Simulation summary

Task: estimate the PBE+D3 result for the (110) surface plane of tetragonal silver gallium disulfide (6.1 Å thin film) (remark: doubtful: it includes the strain energy of another functional's geometry).
Answer: surface energy per unit area 0.70 J/m²

Task: estimate the MACE-MPA-0 (machine-learned potential) result for the (11-20) surface of HfZr2NbN4 (P-6m2) (4.6 Å film).
Answer: surface energy per unit area 2.25 J/m²

Q: What does DFT-PBEsol give for O substituting for Cl in Cs2LiInCl6 (Fm-3m) (8.33% O)?
A: The cell length a is 10.15 Å, the mean dopant-site bond length (CN = 2) is 2.030 Å and the relative change in volume per atom is -1.871 %.

Q: What does rSCAN give for Hf incorporated on the Ta sublattice in Fe4TaCa (F-43m, #216) (1 in every 4 substituted) (remark: doubtful: it includes the strain energy of another functional's geometry)?
A: The energy of substitution is -0.61 eV.

Q: What does DFT-PBE give for the (11-20) surface plane of ordered W0.5Mo0.5N (P63/mmc, #194) (7.2 Å thin film)?
A: The average nearest-neighbor distance is 2.108 Å, the distance between the top and bottom atomic planes of the slab is 5.592 Å and the smallest interatomic separation is 2.043 Å.

Q: What does WC give for Si substituting for Al in a sheet of AlN (1 in 16) (remark: doubtful: the k-mesh, or the interpolation on it, may be too coarse)?
A: The WF is 1.75 eV.

Task: estimate the PET-OMat-S (machine-learned potential) result for the (11-20) surface of Fe2SeTe (P-6m2) (3.9 Å film).
Answer: surface energy per unit area 0.08 J/m²

Task: estimate the PBE+D3 result for Al4AsP3O16 (I-4).
Answer: mean atomic volume 15.0 Å^3/atom

Q: What does hybrid DFT (HSE06) give for an isolated sheet of orthorhombic stannous selenide (Pnma, #62) (2 layers thick)?
A: The ionization energy is 4.74 eV.
In experiments on SnSe (orthorhombic (GeS-type, Pnma)), the ionisation energy is 4.92 eV ((100) face, XPS secondary cut-off).

Task: estimate the DFT-PBE result for ordered W0.4Mo0.6 (C2/m, #12).
Answer: electronic density of states near the Fermi level (within about 0.2 eV) 0.521 states/eV per atom

Task: estimate the DFT-PBE result for the (101) surface plane of ThCr2Si2-type Rh2BaAs2 (I4/mmm, #139) (11.5 Å thin film).
Answer: WF 4.02 eV

Q: What does PBE+D3(BJ) give for a neutral Cu interstitial in SnC (R3m) (32-atom cell, C-rich) (remark: doubtful: it includes the strain energy of another functional's geometry)?
A: The energy of formation is 2.85 eV.

Task: estimate the DFT-PBE result for the (11-20) surface plane of BeHgCdTe3 (P3m1, #156) (4.5 Å thin film).
Answer: electron affinity 3.52 eV

Q: What does RPBE give for the (010) surface plane of ScNa3Cl6 (P21/c, #14) (3.6 Å thin film) (remark: doubtful: it includes the strain energy of another functional's geometry)?
A: The surface energy per unit area is 0.33 J/m².

Q: What does HSE06@PBE give for the (100) surface plane of Na3HF2 (C2/m, #12) (15.1 Å thin film)?
A: The electron affinity is 0.83 eV.

Q: What does DFT-PBE give for the (110) surface plane of Zn2NiMn (P4/mmm, #123) (7.4 Å thin film)?
A: The total magnetic moment per atom is 0.72 μ_B/atom.

Task: estimate the DFT-PBEsol result for the (11-20) surface of BeCdZnSe3 (P3m1) (7.9 Å film).
Answer: ionization energy 5.80 eV

Task: estimate the DFT-PBEsol result for the (10-10) surface plane of LiC6 (P6/mmm, #191) (3.7 Å thin film).
Answer: electronic density of states near the Fermi level (within about 0.2 eV) 0.181 states/eV per atom

Task: estimate the DFT-PBEsol result for Te substituting for Se in MnSe (R-3m) (1 in 14).
Answer: largest single-site spin moment (m_max) 4.082 μB

Task: estimate the DFT (LDA) result for the (001) surface plane of beta-gallium sesquioxide (C2/m, #12) (16.8 Å thin film).
Answer: average nearest-neighbor distance 1.833 Å, distance between the top and bottom atomic planes of the slab 15.84 Å and smallest interatomic separation 1.775 Å

Q: What does DFT-PBEsol give for a neutral Al antisite on the Ga site in AlGaNa2O4 (Pc, #7) (32-atom supercell, elemental reference states)?
A: The energy of formation is -2.81 eV.

Q: What does DFT (LDA) give for a neutral Fe antisite on the Ni site (site 2 of 5) in Ni8CoFe3 (P2/m, #10) (simulation box of 24 atoms)?
A: The average displacement of first-nearest-neighbor atoms away from the defect site is 0.002 Å and the largest displacement of a host atom is 0.013 Å.

Q: What does AM05 give for SnGeSi4 (Cm) (remark: doubtful: it includes the strain energy of another functional's geometry)?
A: The formation enthalpy is 0.07 eV per atom.

Task: estimate the DFT-PBE result for the (010) surface plane of NiPtGe2 (P21/m, #11) (3.6 Å thin film).
Answer: WF 4.88 eV

Task: estimate the PET-OMat-S (machine-learned potential) result for Al substituting for Ga in CsCl-type IrGa (Pm-3m) (1 in 16).
Answer: energy of substitution -1.08 eV

Q: What does rev-vdW-DF2 give for an isolated sheet of plumbous bromide (P63mc, #186) (2 layers thick)?
A: The calculated minimum direct energy gap is 2.728 eV.
Experimentally, bulk PbBr2 (Pnma) has an optical gap of 3.97 eV (8 K, polarized reflectance).

Q: What does hybrid DFT (HSE06) give for the (101) surface plane of zirconium(IV) oxide (P42/nmc, #137) (5.9 Å thin film)?
A: The calculated minimum direct energy gap is 5.558 eV.
In experiments on ZrO2 (tetragonal, P42/nmc), the smallest direct gap is 5.87 eV (film, nanostructure, 5 nm layers in Al2O3 nanolaminate, Al2O3 absorption subtracted, optical transmission and reflection).

Task: estimate the PBE+D3 result for the (110) surface plane of LiSi2N3 (Cmc21, #36) (4.6 Å thin film).
Answer: ionization energy 5.22 eV

Task: estimate the DFT-PBE result for the (111) surface plane of antifluorite diiridium phosphide (12.9 Å thin film).
Answer: average nearest-neighbor distance 2.402 Å, distance between the top and bottom atomic planes of the slab 11.09 Å and smallest interatomic separation 2.387 Å

Q: What does DFT (r2SCAN) give for the (001) surface plane of Co2MoB4 (Immm, #71) (12.3 Å thin film)?
A: The electronic density of states near the Fermi level (within about 0.2 eV) is 0.363 states/eV per atom.

Q: What does MACE-MPA-0 (machine-learned potential) give for SiC7 (P-43m)?
A: The mean atomic volume is 6.8 Å^3/atom.

Q: What does rev-vdW-DF2 give for the (001) surface plane of ordered TiGe0.5Si1.5 (P2/c, #13) (6.4 Å thin film)?
A: The WF is 4.17 eV.